crystal, symmetry, case, experiment, theory, remark, result
Na2ZrSeO6, R-3, -2% (0001) biaxial strain, -, HSE06, -, V/N 10.7 Å3/atom
GaVO4, Cmcm, -, -, PET-OMat-S+D3(BJ) (machine-learned potential), -, V/N 11.8 Å3/atom
C18H8N4O2, C2/m, -, -, rVV10, -, lowest optical-branch frequency at the BZ center (negative for an imaginary mode) 52.34 cm⁻¹
Mn2CoMg, F-43m, -, -, HSE06, not the ground state, max. atomic spin moment ms 3.933 μ_B
C7H9N, Fdd2, -, "volume 9.48 Å³/atom (120 K, diffraction)", r²SCAN+D3(BJ), -, V/N 9.0 Å3/atom
Pb2Cd3SnS6, P3m1, -, -, PBEsol, -, bulk elastic modulus 71 GPa
Li5NBr2, Immm, -, -, B3LYP, -, calculated Eg (direct) 3.983 eV
ReAu3Cu, C2/c, -1% (100) biaxial strain, -, PBEsol, -, V/N 15.4 Å3/atom